Computed values

Measurements on HfO2 (phase not stated) find an electron affinity of 2.5 eV. At the DFT-PBEsol level, the (100) facet of anatase HfO2 in I41/amd (8.0 Å thick) shows an electron affinity of 2.53 eV. According to DFT (r2SCAN), LaY2BiSe4 in P4/mmm has a volume of 26.7 Å³ per atom. According to DFT (r2SCAN), the neutral O interstitial (O_i) in MgMn3F8 in Immm (supercell of 24 atoms) has a calculated widest gap near the Fermi level of 1.675 eV and a calculated gap between filled and empty levels of 0.206 eV. According to MACE-MPA-0 (machine-learned potential), In6Al2Te7S in Amm2 has a formation energy of -0.37 eV per atom. According to rigid-ion Morse (force field), Ti2SiO6 in C2 has a highest zone-centre vibration of the computed cell of 1009 cm⁻¹ and an energy of mixing from SiO2 and TiO2 in the P3121 structure of 15.91 meV/atom. According to DFT-PBEsol, the (10-10) surface of AuCuSn2 in P-3m1 (11.0 Å film) (remark: doubtful) has a density of states within about 0.2 eV of the Fermi level of 0.438 states/eV per atom. According to DFT-PBEsol, F substituting for C in a sheet of C (under +3.2% of biaxial strain in its plane, 1 in 32) has a net spin moment of the cell of 1 μB and a largest spin moment on one atom of 0.071 μB. According to DFT-PBEsol, Ga3AlO6 in R3 has a shear modulus (Hill average) of 107.0 GPa, a Young's modulus (Hill average) of 277.1 GPa, an elastic constant C11 of 402.8 GPa, an elastic constant C12 of 172.9 GPa, an elastic constant C13 of 128.0 GPa and an elastic constant C33 of 369.6 GPa. In experiments on Co2P (Pnma), the volume is 10.92 Å³/atom (diffraction). According to PET-OMat-S (machine-learned potential), orthorhombic Co2P has a volume of 10.7 Å³ per atom. According to r²SCAN+D3(BJ), 2H-WSSe has an electron effective mass of 0.51 electron masses. At the DFT-PBEsol level, a film, in (010) orientation, of TiSi (≈8 Å thick, Ti → W substitution at the outermost Ti sites) shows a mean distance to the nearest neighbour of 2.618 Å, a height between the outermost atoms of 6.261 Å and a distance from a replaced site to the nearest atom of the rest of the film of 2.616 Å. At the PBE+D3(BJ) level, a Si-for-Sb substitution (Si_Sb) (5-fold site) in Sb2SSeI2 in Pmn21 (1-in-8 replacement) shows a calculated widest gap near the Fermi level of 0.408 eV and a calculated gap between filled and empty levels of 0.262 eV.